First-principles data

Q: What does r²SCAN give for Lu2CoNi3 (R-3m) (remark: without LO-TO splitting)?
A: The highest-frequency Γ mode without LO–TO splitting is 283 cm-1.

Task: estimate the r²SCAN result for NaAlVO4 (I-4, tetragonal) (remark: without LO-TO splitting).
Answer: highest-frequency Γ mode without LO–TO splitting 874 cm-1

Q: What does rVV10 give for Sn2Pb3SeTe4 (R3m, rhombohedral) (remark: without LO-TO splitting)?
A: The highest-frequency Γ mode without LO–TO splitting is 126 cm-1.

Task: estimate the rVV10 result for AuC2N3 (Cmcm, orthorhombic) ((001) plane strained biaxially by +1.2%) (remark: without LO-TO splitting).
Answer: highest-frequency Γ mode without LO–TO splitting 2347 cm-1

Q: What does GGA-PBEsol give for Mo2Pd5Ir (Amm2, orthorhombic) ([100]–[001] shear strain: +1.12%) (remark: without LO-TO splitting)?
A: The highest-frequency Γ mode without LO–TO splitting is 233 cm-1.

Task: estimate the LDA result for Mg3N2 (P6_3/mmc, hexagonal) ((0001) plane strained biaxially by -0.75%) (remark: without LO-TO splitting).
Answer: highest-frequency Γ mode without LO–TO splitting 685 cm-1

Task: estimate the GGA-PBEsol result for ScHfZr3 (Cm, monoclinic) ((001) plane strained biaxially by +1.6%) (remark: without LO-TO splitting).
Answer: highest-frequency Γ mode without LO–TO splitting 193 cm-1

Task: estimate the PET-OMAD-S (machine-learned potential) result for Sc2SbTe (P4/mmm) (remark: without LO-TO splitting).
Answer: highest-frequency Γ mode without LO–TO splitting 230 cm-1

Task: estimate the GGA-PBEsol result for HfNbInC (P-3m1) (remark: without LO-TO splitting).
Answer: highest-frequency Γ mode without LO–TO splitting 632 cm-1

Q: What does GGA-PBEsol give for HfPtCuIn (F-43m, cubic) (remark: without LO-TO splitting)?
A: The highest-frequency Γ mode without LO–TO splitting is 157 cm-1.

Task: estimate the PET-OMat-S (machine-learned potential) result for V3WGa2C2 (P3m1, trigonal) (remark: without LO-TO splitting).
Answer: highest-frequency Γ mode without LO–TO splitting 673 cm-1

Q: What does r²SCAN give for LaCuSi (P63/mmc) (-4.5% uniaxial strain along [11-20], other dimensions held) (remark: without LO-TO splitting)?
A: The highest-frequency Γ mode without LO–TO splitting is 323 cm-1.

Task: estimate the GGA-PBEsol result for ordered Ta0.5Nb0.5SiC2 (P3m1, trigonal) (remark: without LO-TO splitting).
Answer: highest-frequency Γ mode without LO–TO splitting 719 cm-1

Task: estimate the r2SCAN+D3(BJ)-ATM result for ordered Cd2Sn0.5Si0.5O4 (I-4, tetragonal) (in the Zn4SnSiO8 lattice) (remark: without LO-TO splitting).
Answer: highest-frequency Γ mode without LO–TO splitting 904 cm-1

Task: estimate the PET-MAD-S 1.6 (machine-learned potential) result for Hf2VIrO8 (Cmm2, orthorhombic) (remark: without LO-TO splitting).
Answer: highest-frequency Γ mode without LO–TO splitting 776 cm-1

Q: What does HSE06 give for Nb5Pt (Cmmm, orthorhombic) (remark: without LO-TO splitting)?
A: The highest-frequency Γ mode without LO–TO splitting is 245 cm-1.

Task: estimate the HSE06 result for YZn2Ge (P4/mmm) (+2.4% biaxial strain in the (001) plane, other dimensions held) (remark: without LO-TO splitting).
Answer: highest-frequency Γ mode without LO–TO splitting 197 cm-1

In the lab, unstrained SiC (3C (zinc blende), F-43m) shows a highest zone-centre phonon of 797.5 cm⁻¹ (292 K, FTIR reflectance).
Q: What does EDIP (force field) give for zinc blende SiC ((111) plane strained biaxially by +1%) (remark: without LO-TO splitting)?
A: The highest-frequency Γ mode without LO–TO splitting is 1091 cm-1.

Q: What does r²SCAN give for In3Sc2Os (P4/mmm, tetragonal) (remark: without LO-TO splitting)?
A: The highest-frequency Γ mode without LO–TO splitting is 298 cm-1.

Task: estimate the EAM (force field) result for Zr3NiAuCuAl3 (P-6, hexagonal) (remark: without LO-TO splitting).
Answer: highest-frequency Γ mode without LO–TO splitting 316 cm-1

Q: What does GGA-PBEsol give for LaIrIn3 (I4mm, tetragonal) (remark: without LO-TO splitting)?
A: The highest-frequency Γ mode without LO–TO splitting is 192 cm-1.

Task: estimate the GGA-PBEsol result for CaZrTeO6 (P312, trigonal) (remark: without LO-TO splitting).
Answer: highest-frequency Γ mode without LO–TO splitting 662 cm-1

Q: What does GGA-PBEsol give for BaCd2F6 (Immm, orthorhombic) (remark: without LO-TO splitting)?
A: The highest-frequency Γ mode without LO–TO splitting is 374 cm-1.

Task: estimate the GGA-PBEsol result for V2Zn5Fe (C222) (remark: doubtful: it relaxed to a cell whose proportions differ from the given one's by over 8%; without LO-TO splitting).
Answer: highest-frequency Γ mode without LO–TO splitting 298 cm-1